Computed values

Compound & Symmetry & System & Functional & Remark & Result & measured \\
\hline
ordered In$_{0.5}$Al$_{0.5}$Sb & Cm, #8 & biaxially strained by +1% in the (100) plane, cell otherwise fixed & GGA-PBE & - & density of states N(E) averaged over approximately E$_{F}$ ± 0.2 eV 0.451 states/eV per atom; strain energy 1.595 meV/atom; mean in-plane stress (negative in compression) 1.131 GPa & - \\
Mg$_{4}$CdZnAs$_{4}$ & Pm, #6 & - & GGA-PBE & - & computed E$_{g}$^dir 0.522 eV & - \\
ordered Sr$_{0.5}$Ca$_{0.5}$O & P$\bar{6}$m2, #187 & - & GGA-PBE & - & E$_{form}$ -2.68 eV atom⁻¹ & - \\
hexagonal zinc telluride & P6$_{3}$mc, #186 & ε$_{biax}$ = -0.5% in the (0001) plane & GGA-PBE & without LO-TO splitting & top zone-centre optical mode 174 1/cm & unstrained ZnTe (zinc blende, F-43m): highest zone-centre phonon = 177 cm⁻¹ (single crystal, 300 K, off-resonance Raman) \\
Co$_{2}$Li$_{11}$ & I$\bar{4}$3m, #217 & - & LAK & not the ground state & computed band-gap energy 0.00 eV & - \\
In$_{2}$SbBi & P4mm, #99 & biaxially strained by +2.25% in the (001) plane, cell otherwise fixed & r2SCAN meta-GGA & doubtful & density of states N(E) averaged over approximately E$_{F}$ ± 0.4 eV 0.294 states/eV per atom & - \\
Ba$_{3}$Al$_{2}$Si$_{2}$ & Immm, #71 & - & PET-OMAD-S (machine-learned potential) & - & atomic volume 30.2 Å^3/atom & volume = 29.86 Å³/atom (diffraction) \\
Zn2HfGeO6 & R3 & - & MACE-MPA-0 (machine-learned potential) & - & lowest ω$_{opt}$(Γ) (< 0 if imaginary) 48.25 1/cm & - \\
ordered Zn$_{3}$P$_{0.5}$As$_{1.5}$ & R$\bar{3}$m, #166 & - & SevenNet-0 (machine-learned potential) & - & K$_{0}$ 62 GPa & - \\
LiInF2 & P4/mmm & - & HSE06@PBE & - & computed band-gap energy 1.44 eV & - \\
SnPtS$_{2}$Te$_{2}$ & - & ultrathin sheet & GGA-PBEsol & - & mean NN distance 2.533 Å; separation of the outermost nuclei along the surface normal 3.087 Å; a 3.785 Å; b 6.519 Å; average of the 3 shortest interatomic distances from the Sn site 2.587 Å & - \\
C & - & sheet & r2SCAN meta-GGA & - & average in-plane Young's modulus Y$_{2D}$ 360.6 N/m & - \\
ordered SnS$_{1.8}$Se$_{0.2}$ & - & ultrathin sheet, +3% in-plane biaxial strain & GGA-PBE & doubtful & electron effective mass 0.39 mₑ & - \\
1T-hafnium diselenide & P$\bar{3}$m1, #164 & - & PBE+D3(BJ) & - & lowest ω$_{opt}$(Γ) (< 0 if imaginary) 96.31 1/cm & - \\
InGaAlP3 & Cm & -1.6% biaxial strain in the (100) plane & rev-vdW-DF2 & - & computed band-gap energy 1.30 eV & - \\
CoNi2B3 & Amm2 & - & SevenNet-l3i5 (machine-learned potential) & - & G$_{Hill}$ 81.74 GPa; polycrystalline Young's modulus (Hill) 223.2 GPa & - \\
Ti3Pb2S2 & R-3m & - & GGA-PBEsol & - & atomic volume 20.0 Å^3/atom & - \\
HfTa$_{3}$C$_{4}$ & Pm$\bar{3}$m, #221 & - & GGA-PBE & - & E$_{form}$ -0.75 eV atom⁻¹ & - \\
CoAu$_{2}$AgSn$_{4}$ & P2/m, #10 & uniaxial strain ε = +0.5% along [010] & GGA-PBEsol & - & a 5.406 Å; b 4.174 Å; c lattice constant 7.328 Å; crystal density 10.40 g cm⁻³; mean NN distance 2.651 Å; shortest Ag–neighbor distance in the first coordination shell 2.703 Å & - \\
Sn$_{3}$As$_{4}$ & P6$_{3}$/m, #176 & - & DFT-LDA & - & E$_{form}$ 0.21 eV atom⁻¹ & - \\
SbAl$_{3}$N$_{4}$ & P$\bar{4}$3m, #215 & - & DFT-LDA & - & crystal density 4.473 g cm⁻³; mean NN distance 1.957 Å; a 4.580 Å; average of the 4 shortest interatomic distances from the Sb site 2.192 Å & - \\
ordered Si$_{0.5}$Sn$_{0.5}$ & Cm, #8 & ε$_{biax}$ = +2% in the (001) plane & PBE0 & doubtful: the step to a band edge, which was taken from another method's bands, may not hold here & computed band-gap energy 1.10 eV & - \\
ZrWVC$_{3}$ & P3m1, #156 & - & GGA-PBEsol & - & atomic volume 10.5 Å^3/atom & - \\
Na$_{2}$In$_{2}$GeS$_{6}$ & Cc, #9 & - & GGA-PBE & - & computed band-gap energy 2.26 eV & band gap = 3.17 eV (powder, 298 K, UV-vis diffuse reflectance) \\
Li$_{2}$BiNbO$_{6}$ & R$\bar{3}$, #148 & - & vdW-DF & - & hole effective mass m$_{h}$* harmonically averaged over directions 2.750 mₑ; G$_{Hill}$ 64.71 GPa; polycrystalline Young's modulus (Hill) 158.9 GPa; elastic stiffness constant C$_{11}$ 189.6 GPa; elastic stiffness constant C$_{12}$ 48.58 GPa & - \\
PtCo3Ge2Si2 & Pm & at 3 GPa & r2SCAN meta-GGA & - & atomic volume 12.8 Å^3/atom & - \\
Fe2Ge3 & P-4c2 & - & DFT-LDA & - & E$_{form}$ -0.27 eV atom⁻¹ & - \\
BaMgIrO$_{4}$ & I4mm, #107 & - & GGA-PBEsol & - & E$_{form}$ -1.67 eV atom⁻¹ & - \\
Sn$_{4}$AsF$_{4}$Cl & Cm, #8 & - & HSE06 hybrid DFT & - & computed E$_{g}$^dir 1.093 eV & - \\
SnGePCl & - & ultrathin sheet, +2.25% in-plane biaxial strain & LAK & - & electron affinity 4.40 eV & - \\
TiSiO$_{4}$ (titanium orthosilicate) & P6$_{3}$mc, #186 & - & MS2 & - & computed band-gap energy 4.49 eV & - \\
CoCl$_{2}$ (cobalt chloride) & - & ultrathin sheet & PET-OMat-S (machine-learned potential) & - & average in-plane Young's modulus Y$_{2D}$ 32.54 N/m & - \\